First-principles data

| Crystal | Symmetry | System | Theory | Computed bandgap energy [eV] | experiment |
|---|---|---|---|---|---|
| tetragonal intermetallic SrHg2Al2 | I4/mmm | - | hybrid DFT (HSE06) | 0.00 | - |
| orthorhombic CaZnHgF6 (calcium zinc mercury fluoride) | Imm2 | - | DD-PBE0 | 6.75 | - |
| rhombohedral K2RbYI6 (potassium rubidium yttrium iodide) | R3 | - | optPBE-vdW | 3.60 | - |
| hexagonal Ni2Si3 (nickel silicide) | P63/mmc | - | HSEsol | 0.00 | - |
| defect stannite zinc gallium selenide | - | - | LC-ωPBE | 6.59 | band gap = 2.32 eV (defective stannite, single crystal, 298 K, optical absorption) |
| rhombohedral NaRhF6 (sodium rhodium fluoride) | R-3 | -1.6% (0001) biaxial strain | DFT (r2SCAN) | 0.00 | - |
| rhombohedral ordered Mg0.2Hg0.8Te | R3m | cell parameters taken from CdHg4Te5 | hybrid DFT (HSE06) | 0.27 | - |
| triclinic SrAl2Ga2S7 (strontium aluminum gallium sulfide) | P-1 | - | CAM-B3LYP | 6.24 | - |
| tetragonal Zr2Pt2GaSb (zirconium platinum gallium antimonide) | I-42d | P = 1 GPa | SCAN0 | 2.27 | - |
| Zn2STe | R3m | - | hybrid DFT (HSE06) | 1.24 | ZnS0.5Te0.5 (alloy): band gap = 2.36 eV |
| tetragonal Cu4ZrTe4 (copper zirconium telluride) | I-42m | - | BLYP | 1.29 | - |
| graphite (carbon) | P63/mmc | - | HISS | 0.00 | band gap = 0.0 eV (graphite, 0 K) |